Simulation summary

## hexagonal lutetium manganite (space group P6_3cm, No. 185)
PBE+D3 results
volume: 11.9 A^3/atom
observed: volume = 12.04 Å³/atom (diffraction)